Calculated properties

- hexagonal Zr₆IrBiSb [P6̄2c]: PBEsol V/N 22 A^3/atom
- tetragonal NbNi₂Al₃ [P4/mmm]: PET-OMat-S (machine-learned potential) bulk modulus 155 GPa
- tetragonal CuZnHgBTe₄ [I4̄]: PET-OMAD-S (machine-learned potential) (remark: without LO-TO splitting) highest-frequency Γ mode without LO–TO splitting 524 cm^-1
- monoclinic Fe₂Pt₃Ni₇ [C2/m]: PBEsol bulk modulus 235 GPa
- cubic CuBC₄N₄ [P4̄3m]: B3LYP computed band-gap energy 5.1 eV
- orthorhombic Hf₃W [Immm]: r²SCAN calculated density 14.59 g/cm^3, mean nearest-neighbour (NN) spacing 2.810 angstrom, unit cell dimension a 3.414 angstrom, cell length b 4.839 angstrom, unit-cell edge length c 9.909 angstrom, ⟨d⟩ from the Hf site to its 14 NNs 3.201 angstrom
- C4H14Cl2CoN2O6 [P21/c]: WC maximum atom-resolved spin moment 2.476 μ_B
- rhombohedral AmSb [R3̄m]: LDA magnetic moment per atom 0.0 Bohr magnetons per atom
- PbTi2SnO6 [Fm-3m]: mBJ hole eff. mass (directional harmonic avg.) 0.494 m_e
- rhombohedral Ni₅Sn [R32], ferromagnetically ordered: HSE06 magnetic moment per atom 0.5 Bohr magnetons per atom
- monoclinic HfPtS₄ [P2/m]: rev-vdW-DF2 heat of formation -1.0 eV per atom
- InAl4As4Sb [R3m], +0.5% biaxial strain in the (0001) plane: HSE06 V/N 25 A^3/atom
- beta-AgGaO₂: mBJ strong-absorption edge at α = 10 × 10⁴ cm⁻¹ 4.554 eV, R at 589 nm 9.120 %, index of refraction n for 589 nm light 1.860, extinction coefficient k at 589 nm 0.085, index of refraction n for 193 nm light 1.860, extinction coefficient k at 193 nm 0.398
- rhombohedral K₂ScTlCl₆ [R3], R3-type order, 20% pairs of dissimilar atoms: PET-OMat-S (machine-learned potential) V/N 33 A^3/atom
- rhombohedral SrCa₃Pt₂Pd [R3m], R3m-type order, 50% pairs of dissimilar atoms: PBEsol density of electronic states g(E) within roughly 0.4 eV on either side of the Fermi level 0.311 states/eV per atom
- SnHg5S6 [P2/m]: PBEsol V/N 21 A^3/atom
- orthorhombic LuTaO₄ [Cmc2₁]: PBEsol hole eff. mass (directional harmonic avg.) 1.846 m_e
- hexagonal UFe₆Ge₆ [P6/mmm]: PBEsol magnetic moment per atom 0.7 Bohr magnetons per atom
- antiperovskite Sr₃SnO: WC computed band-gap energy 0.0 eV
- tetragonal Mg₂Sc₂Hf [I4/mmm]: revTPSS density of electronic states g(E) within roughly 0.2 eV on either side of the Fermi level 0.844 states/eV per atom
- tetragonal NpAsTe [P4/nmm], +3% strain applied along the [001] axis: LDA density of electronic states g(E) within roughly 0.2 eV on either side of the Fermi level 2.925 states/eV per atom, spin polarisation of the electronic states near the Fermi level 93.25 %, maximum atom-resolved spin moment 3.547 μ_B
- monoclinic C₂I₄O₂Pt₂ [C2/c]: r²SCAN+D3(BJ) V/N 29 A^3/atom
- orthorhombic HfV₂N₂ [Immm]: PET-OMAD-S (machine-learned potential) lowest Γ-point phonon frequency excluding acoustic modes (imaginary reported as negative) 131.1 cm^-1
- zinc-blende NbN [F4̄3m], under 1.5 GPa: PBEsol V/N 13 A^3/atom [experiment: NbN (Fm-3m) at ambient pressure: volume 10.47 Å³/atom (diffraction)]
- ZrPd5Ga [P4/mmm]: PBEsol density of electronic states g(E) within roughly 0.2 eV on either side of the Fermi level 0.175 states/eV per atom, Voigt–Reuss–Hill shear modulus 73.67 GPa, isotropic Young's modulus in the Voigt–Reuss–Hill (VRH) scheme 193.9 GPa, second-order elastic constant C11 252.8 GPa, second-order elastic constant C12 140.2 GPa, second-order elastic constant C13 136.4 GPa
- tetragonal Os₂PO₅ [I4₁/amd], -2% strain applied along the [001] axis: BLYP density of electronic states g(E) within roughly 0.4 eV on either side of the Fermi level 0.132 states/eV per atom
- Cu3Sn [P63/mmc]: WC (remark: doubtful) density of electronic states g(E) within roughly 0.2 eV on either side of the Fermi level 0.274 states/eV per atom
- monoclinic Na₂AgTl₃S₆ [C2/m], +2.25% biaxial strain parallel to (001), zero out-of-plane strain: HSE06 mean nearest-neighbour (NN) spacing 2.703 angstrom, shortest Na–neighbor distance in the first coordination shell 2.871 angstrom, longest Na–neighbour distance in the first coordination sphere 3.015 angstrom
- triclinic MgY₂Zn₂Cd₂ [P1]: PET-OMat-S (machine-learned potential) polycrystalline transverse sound velocity 2.026 km s⁻¹, elastic Debye temperature θD 238.7 K
- trigonal RhAgNiAl₅ [P3m1], under 6 GPa: mBEEF density of electronic states g(E) within roughly 0.2 eV on either side of the Fermi level 0.212 states/eV per atom
- rhombohedral Ir₄Bi₄TeS₃ [R3]: LAK strong-absorption edge at α = 10 × 10⁴ cm⁻¹ 1.395 eV, R at 589 nm 52.60 %, index of refraction n for 589 nm light 4.729, extinction coefficient k at 589 nm 2.661, index of refraction n for 193 nm light 1.622, extinction coefficient k at 193 nm 2.278
- orthorhombic Fe₃Ir₂PdNi₆ [Pmm2], biaxially strained by +1.2% in the (001) plane: HSE06 magnetic moment per atom 1.4 Bohr magnetons per atom